DFT results

We ran PBEsol on WC [P63mc, #186] ((0001) in-plane biaxial strain of -1%) and found that its cell volume per atom is 12.3 A^3/atom. Experiment gives unstrained WC (P-6m2) a volume of 10.32 Å³/atom (diffraction).

When Sb2S3 [R-3m] (+0.75% biaxial strain in the (0001) plane) is calculated with LDA, the cell volume per atom is 23.1 A^3/atom. Experimentally, unstrained Sb2S3 (Pnma) has a volume of 24.37 Å³/atom (diffraction).

When Ta2MoCo9 [R3m, #160] ((0001) in-plane biaxial strain of +0.8%) is calculated with MACE-MPA-0 (machine-learned potential), the cell volume per atom is 12.1 A^3/atom.

We ran rSCAN on WC-type CrC [P-6m2, #187] ((0001) in-plane biaxial strain of -1%) and found that its cell volume per atom is 8.0 A^3/atom.